According to r²SCAN+U, SrV3O7 [Pmmn] has a maximum local moment m_max of 0.71 μB, a saturation magnetization of 0.00 T and an energy of the lowest non-ferromagnetic order relative to the ferromagnetic state of -3 meV per magnetic atom. According to r²SCAN, Cr3Se8 [R-3, rhombohedral] has a maximum local moment m_max of 2.84 μB, a saturation magnetization of 0.41 T, a magnitude of the spin polarisation of the Fermi-level density of states of 13 % and an energy of the lowest non-ferromagnetic order relative to the ferromagnetic state of 36 meV per magnetic atom. At the r²SCAN+U level, SrCu(AsO4)F [P212121] (remark: the magnetic order is undecided) shows a maximum local moment m_max of 0.74 μB, a saturation magnetization of 0.00 T and an energy of the lowest non-ferromagnetic order relative to the ferromagnetic state of 0.0 meV per magnetic atom. At the r²SCAN+rVV10 level, vanadium(IV) sulfide (VS2) [P-6m2, hexagonal] (remark: the magnetic order is undecided) shows a maximum local moment m_max of 0.92 μB, a saturation magnetization of 0.00 T and an energy of the lowest non-ferromagnetic order relative to the ferromagnetic state of -1 meV per magnetic atom. According to r²SCAN+U, MgFeVMo3O14 [P1] has a maximum local moment m_max of 3.98 μB, a saturation magnetization of 0.00 T and an energy of the lowest non-ferromagnetic order relative to the ferromagnetic state of -4 meV per magnetic atom. According to r²SCAN, LaMn2Si2 [I4/mmm, tetragonal] has a maximum local moment m_max of 3.53 μB, a saturation magnetization of 0.00 T, a magnitude of the spin polarisation of the Fermi-level density of states of 0.00 % and an energy of the lowest non-ferromagnetic order relative to the ferromagnetic state of -127 meV per magnetic atom. Measurements on it find an ordered moment of 2.74 μB (for Mn, 4.2 K, neutron powder diffraction) and a net moment of 0.688 μB/atom (give or take 0.08, the ferromagnetic component of a canted order, at 3 K, by neutron diffraction, on a powder). At the r²SCAN+U level, GdCu6O8Cl [Fm-3m, cubic] (remark: the magnetic order is undecided) shows a maximum local moment m_max of 6.84 μB, a saturation magnetization of 0.18 T, a magnitude of the spin polarisation of the Fermi-level density of states of 100 % and an energy of the lowest non-ferromagnetic order relative to the ferromagnetic state of -2 meV per magnetic atom. According to r²SCAN, Ti3Si [P42/n, tetragonal] has a maximum local moment m_max of 0.60 μB, a saturation magnetization of 0.00 T, a magnitude of the spin polarisation of the Fermi-level density of states of 0.00 % and an energy of the lowest non-ferromagnetic order relative to the ferromagnetic state of -19 meV per magnetic atom. At the r²SCAN level, In2IrO6 [P42/mnm, tetragonal] shows a maximum local moment m_max of 0.38 μB, a saturation magnetization of 0.00 T and an energy of the lowest non-ferromagnetic order relative to the ferromagnetic state of -18 meV per magnetic atom. According to r²SCAN, MnCu4Sn [F-43m] has a maximum local moment m_max of 4.25 μB, a saturation magnetization of 0.00 T, a magnitude of the spin polarisation of the Fermi-level density of states of 0.00 % and an energy of the lowest non-ferromagnetic order relative to the ferromagnetic state of -54 meV per magnetic atom. Experiment gives MnCu4Sn (F-43m) an ordered moment of 4.7 μB (for Mn, at 22 K, by neutron diffraction). According to r²SCAN, Ti3Au [Cmcm] has a maximum local moment m_max of 1.10 μB, a saturation magnetization of 0.00 T and a magnitude of the spin polarisation of the Fermi-level density of states of 0.00 %. According to r²SCAN, Sr3CaHg [Cm, monoclinic] (remark: the magnetic order is undecided) has a maximum local moment m_max of 0.08 μB, a saturation magnetization of 0.02 T and a magnitude of the spin polarisation of the Fermi-level density of states of 19 %. At the r²SCAN level, CaCr2O4 [Pnma] shows a maximum local moment m_max of 2.39 μB, a saturation magnetization of 0.00 T and an energy of the lowest non-ferromagnetic order relative to the ferromagnetic state of -25 meV per magnetic atom. As measured, it has an ordered moment of 2.88 μB (for Cr, 1.5 K, neutron powder diffraction). At the r²SCAN+U level, MnTeO4 [P2/c] shows a maximum local moment m_max of 4.17 μB, a saturation magnetization of 0.00 T and an energy of the lowest non-ferromagnetic order relative to the ferromagnetic state of -25.9 meV per magnetic atom. According to r²SCAN, Y4MnGa12 [Im-3m, cubic] (remark: the magnetic order is undecided) has a maximum local moment m_max of 2.97 μB, a saturation magnetization of 0.09 T and a magnitude of the spin polarisation of the Fermi-level density of states of 12 %. At the r²SCAN level, Co3Al [Fm-3m, cubic] shows a maximum local moment m_max of 2.10 μB, a saturation magnetization of 1.26 T, a magnitude of the spin polarisation of the Fermi-level density of states of 58 % and an energy of the lowest non-ferromagnetic order relative to the ferromagnetic state of 95 meV per magnetic atom. According to r²SCAN, Rb2AuI4 [P4/mmm] has a maximum local moment m_max of 0.23 μB, a saturation magnetization of 0.00 T and an energy of the lowest non-ferromagnetic order relative to the ferromagnetic state of -36 meV per magnetic atom. At the r²SCAN level, Cu2FeGeSe4 [Pmn21, orthorhombic] shows a maximum local moment m_max of 3.27 μB, a saturation magnetization of 0.00 T and an energy of the lowest non-ferromagnetic order relative to the ferromagnetic state of -13 meV per magnetic atom. At the r²SCAN+rVV10 level, BaTi4Se8 [R-3m, rhombohedral] (remark: the magnetic order is undecided) shows a maximum local moment m_max of 0.49 μB, a saturation magnetization of 0.06 T, a magnitude of the spin polarisation of the Fermi-level density of states of 80 % and an energy of the lowest non-ferromagnetic order relative to the ferromagnetic state of 0.0 meV per magnetic atom. At the r²SCAN+rVV10 level, Pm4HgS2 [Cmcm, orthorhombic] (remark: 4f moments left out; the magnetic order is undecided) shows a maximum local moment m_max of 0.08 μB, a saturation magnetization of 0.05 T and a magnitude of the spin polarisation of the Fermi-level density of states of 3 %. At the r²SCAN level, Li2TcF6 [P42/mnm] (remark: the magnetic order is undecided) shows a maximum local moment m_max of 1.74 μB, a saturation magnetization of 0.00 T and an energy of the lowest non-ferromagnetic order relative to the ferromagnetic state of -0.4 meV per magnetic atom. At the r²SCAN level, Zr6MnTe2 [P-62m] shows a maximum local moment m_max of 2.75 μB, a saturation magnetization of 0.14 T, a magnitude of the spin polarisation of the Fermi-level density of states of 10 % and an energy of the lowest non-ferromagnetic order relative to the ferromagnetic state of 25 meV per magnetic atom. According to r²SCAN, NiOsF6 [R-3, rhombohedral] (remark: the magnetic order is undecided) has a maximum local moment m_max of 1.68 μB and a saturation magnetization of 0.00 T. According to r²SCAN, C15 NbCo2 [Fd-3m, cubic] has a maximum local moment m_max of 1.60 μB, a saturation magnetization of 1.00 T, a magnitude of the spin polarisation of the Fermi-level density of states of 4 % and an energy of the lowest non-ferromagnetic order relative to the ferromagnetic state of 67 meV per magnetic atom.